Computed values

PBE+U gives Mn3PO7 in R3m a volume of 12 Å³ per atom.
Measurements on Rh (Fm-3m) find a volume of 13.75 Å³/atom (diffraction). MS2 gives hexagonal close-packed rhodium metal a volume of 14 Å³ per atom.
PBEsol predicts that the vanadium fluoride V2F in Fmmm has a volume of 12 Å³ per atom.
GFN1-xTB (tight binding) gives GeSi5 in P3m1 a volume of 22 Å³ per atom.
GFN1-xTB (tight binding) predicts that Bi3Se4Br in C2/m (+0.8% uniaxial strain along [010]) has a volume of 25 Å³ per atom.
PBEsol gives ordered Sc0.25Al0.75N in P3m1 a volume of 11 Å³ per atom.
In the lab, ZnSO4 (Pnma) shows a volume of 11.48 Å³/atom (diffraction). r2SCAN gives ZnSO4 in F-43m a volume of 20 Å³ per atom.
In experiments on unstrained CuS (P63/mmc), the volume is 16.97 Å³/atom (diffraction). PBEsol gives copper monosulfide in P42/mmc (+3% biaxial strain in the (001) plane) a volume of 18 Å³ per atom.
When HfSiO4 (I41/amd) is measured, the volume is 10.73 Å³/atom (diffraction). RPBE predicts that HfSiO4 in F-43m has a volume of 24 Å³ per atom.
PBE predicts that the cadmium zinc oxide CdZn5O6 in Cm has a volume of 13 Å³ per atom.
PBE predicts that CaCdAsBr in P-6m2 has a volume of 32 Å³ per atom.
r2SCAN predicts that the ruthenium cobalt palladium silicide RuCo2PdSi8 in Pmmm (at 12 GPa) has a volume of 13 Å³ per atom.
Experimentally, unstrained BaSnP2O8 (C2/m) has a volume of 14.13 Å³/atom (293 K, diffraction). r2SCAN gives α-BaSnP2O8 (-4.5% uniaxial strain along [010]) a volume of 14 Å³ per atom.
PET-MAD-S 1.6 (machine-learned potential) predicts that BaPbF2Cl2 in R-3m has a volume of 26 Å³ per atom.
PBE predicts that La2Ni4GeP3 in P4mm has a volume of 16 Å³ per atom.
rigid-ion Morse (force field) gives the magnesium nickel titanium oxide MgNiTi2O6 in R3 (-1% biaxial strain in the (0001) plane) a volume of 10 Å³ per atom.
GFN1-xTB (tight binding) predicts that AlB5N4P2 in Amm2 (at 4.5 GPa) has a volume of 10 Å³ per atom.
EAM (force field) predicts that the Fe-Co-Ni compound Fe2Co7Ni in P3m1 has a volume of 11 Å³ per atom.
r2SCAN gives Tl2ZnHfS4 in C2/m a volume of 23 Å³ per atom.
PBE predicts that Cu2ZnO3 in Immm has a volume of 10 Å³ per atom.
PET-OMat-S (machine-learned potential) predicts that NbSi5C6 in P3m1 has a volume of 11 Å³ per atom.
LDA predicts that the molybdenum cobalt silicide MoCo3Si8 in Cmmm has a volume of 13 Å³ per atom.
PET-MAD-S 1.6 (machine-learned potential) gives La4O3S3 in P2/m (at 1.5 GPa) a volume of 21 Å³ per atom.
As measured, AlCu (C2/m) has a volume of 14.03 Å³/atom (diffraction). r2SCAN gives eta2-AlCu a volume of 14 Å³ per atom.